Calculated properties

formula, symmetry, observed, method, result
KInGa2Br8, "P-3, No. 147", -, hybrid DFT (HSE06), theoretical band gap E_g 3.6 eV
Eu3In2P4, "Pnnm, No. 58", "density 5.836 g/cm³ (orthorhombic, 90 K, calculated from X-ray cell)", r2SCAN+rVV10, G-modulus 35.4 GPa; Young's modulus (Y) 87.1 GPa; Poisson's ratio ν 0.23; mass density 6.03 g/cm3; bulk modulus B 51.7 GPa; universal anisotropy 0.60
meyerhofferite (CaB3O3(OH)5·H2O), -, -, r2SCAN + spin-orbit coupling, r2SCAN gap with SOC 6.33 eV
Nb2CoB2, "Immm, No. 71", -, DFT (r2SCAN), formation enthalpy -0.6 eV atom⁻¹
ZnGa2Se4, "P-42m, No. 111", "ZnGa2Se4 (defect stannite, I-42m): bulk modulus 47 GPa (powder, 300 K, high-pressure X-ray diffraction)", DFT (r2SCAN), K_0 50 GPa
ScRhGa, Pnma, -, DFT (r2SCAN), bare plasma frequency ω_pl 3.37 eV; root-mean-square Fermi velocity 3.34 ×10⁵ m/s; electrical resistivity times electron MFP 15.5 ×10⁻¹⁶ Ω m²; smallest principal plasma frequency 2.68 eV; maximum plasma frequency 4.05 eV; ρ × λ (best axis) 11.4 ×10⁻¹⁶ Ω m²
Li3Tl2I5, "C2/m, No. 12", -, r2SCAN shifted to the HSE06 gap + spin-orbit coupling, 589 nm refractive index for polarization 24° off the c-axis 2.28; refractive index n_b at 589 nm 2.31; refractive index for 589 nm light polarised at an angle of 52° to the a-axis 2.32
Sc3RhGa3Sn2, P-62m, -, DFT (r2SCAN), imaginary part of the interband dielectric function at 0.5 eV 18; imaginary part of the interband dielectric function at 0.75 eV 12; imaginary part of the interband dielectric function at 1 eV 18; imaginary part of the interband dielectric function at 1.25 eV 19; imaginary part of the interband dielectric function at 1.5 eV 23; imaginary part of the interband dielectric function at 2 eV 21
K3TlF4, "Amm2, No. 38", -, hybrid DFT (HSE06), "theoretical smallest direct band-gap energy E_g,dir 5.21 eV; theoretical E_g (with SOC) 4.29 eV; theoretical lowest direct bandgap including spin-orbit interaction 4.31 eV"
La2CrO5, "Pnma, No. 62", -, r2SCAN+U, electron DOS effective mass 16 mₑ; conduction-band effective DOS at 300 K 1.6e+21 cm^-3; separation between the lowest conduction band and the next one of the same spin 0.00 eV; m_h 2.7 mₑ; m_h* (DOS) 14 mₑ; effective density of states at the valence band edge at 300 K 1.3e+21 cm^-3
K2CaThSe4, "P2/m, No. 10", -, hybrid DFT (HSE06), "theoretical smallest direct band-gap energy E_g,dir 2.77 eV; theoretical E_g (with SOC) 2.66 eV; theoretical lowest direct bandgap including spin-orbit interaction 2.66 eV"
YAg4, "I4/m, No. 87", -, DFT (r2SCAN), mean net atomic charge of Y from Bader analysis 1.70 e; mean net atomic charge of Ag from Bader analysis -0.43 e
CaAg2F6, "P-1, No. 2", -, r2SCAN+rVV10, electric field gradient V_zz at Ag -18.5 ×10²¹ V/m²; Ag-site field-gradient asymmetry parameter 0.34; electric field gradient V_zz at Ca -1.35 ×10²¹ V/m²; Ca-site field-gradient asymmetry parameter 0.77; absolute value of eQV_zz/h at the calcium nucleus 1.34 MHz; highest NQR transition frequency for Ca 0.268 MHz
MoSeS, "P-3m1, No. 164", -, r2SCAN+rVV10, bulk modulus divided by modulus of rigidity 1.75; longitudinal sound velocity v_L 3.92 km s⁻¹; transverse elastic wave velocity v_t 2.24 km s⁻¹; Debye sound velocity v_D 2.48 km s⁻¹; Debye temperature θ_D 275 K; lower limit of lattice thermal conductivity 0.64 W/(m K)
Sr2SnTe3, "Immm, No. 71", -, r2SCAN+rVV10, b-axis electron effective mass 0.054 mₑ; electron effective mass m_e* along the a direction 1.4 mₑ; electron mass parallel to the c-axis 12 mₑ
K3Ac3ZrS8, R-3m, -, hybrid DFT (HSE06), "theoretical smallest direct band-gap energy E_g,dir 3.10 eV; theoretical E_g (with SOC) 3.04 eV; theoretical lowest direct bandgap including spin-orbit interaction 3.04 eV"
EuZn2P2, "P-3m1, No. 164", "saturation moment per atom 1.36 μB (trigonal CaAl2Si2-type, single crystal, 2 K, SQUID magnetisation isotherm)", DFT (r2SCAN), μ_0M_s 0.83 T; spin polarization at the Fermi level 100 %
Hf3Ni7Si4, "C2/m, No. 12", -, DFT (r2SCAN), imaginary part of the interband dielectric function at 0.5 eV 73; imaginary part of the interband dielectric function at 0.75 eV 49; imaginary part of the interband dielectric function at 1 eV 30; imaginary part of the interband dielectric function at 1.25 eV 27; imaginary part of the interband dielectric function at 1.5 eV 24; imaginary part of the interband dielectric function at 2 eV 21
Ba2Zn2(PO4)2(TeO3), P21/c, -, DFT (r2SCAN), elastic stiffness constant C44 37.9 GPa; elastic stiffness constant C55 24.8 GPa; elastic stiffness constant C66 20.3 GPa; elastic stiffness constant C15 -8.2 GPa; elastic stiffness constant C25 -2.1 GPa; elastic stiffness constant C35 -1.3 GPa
Y4PtGa3, "Pmm2, No. 25", -, DFT (r2SCAN), unscreened free-electron (Drude) plasma energy 2.59 eV; smallest eigenvalue of the unscreened plasma frequency tensor 1.39 eV; position of the lowest plasmon resonance 13.56 eV; quasi-static Q_LSPR (−ε_1/ε_2) at 633 nm 0.16; α_s (opaque sample) 45 %; visible transmittance T_vis at a film thickness of 10 nm 36 %
HfZrNiAs, "P21/m, No. 11", -, DFT (r2SCAN), real part of the dielectric constant at a wavelength of 633 nm 2.9; imaginary part of the dielectric constant at a wavelength of 633 nm 15
La2AuZn, Pmma, -, DFT (r2SCAN), n(La 5d) per atom summed over filled states 2.4; mean energy of the filled lanthanum 5d states measured from the Fermi level -1.96 eV; n(La 4f) per atom summed over filled states 0.2; mean energy of the filled lanthanum 4f states measured from the Fermi level -1.52 eV; n(Au 5d) per atom summed over filled states 9.5; mean energy of the filled gold 5d states measured from the Fermi level -4.94 eV
CaPd4Bi, "F-43m, No. 216", -, DFT (r2SCAN), n(Pd 4d) per atom summed over filled states 9.4; mean energy of the filled palladium 4d states measured from the Fermi level -2.81 eV; n(Bi 6s) per atom summed over filled states 1.9; mean energy of the filled bismuth 6s states measured from the Fermi level -11.13 eV; n(Bi 6p) per atom summed over filled states 3.3; mean energy of the filled bismuth 6p states measured from the Fermi level -3.61 eV
Sr4IrZn, C2/c, -, DFT (r2SCAN), n(Ir 5d) per atom summed over filled states 8.8; mean energy of the filled iridium 5d states measured from the Fermi level -1.89 eV; n(Zn 3d) per atom summed over filled states 10; mean energy of the filled zinc 3d states measured from the Fermi level -7.28 eV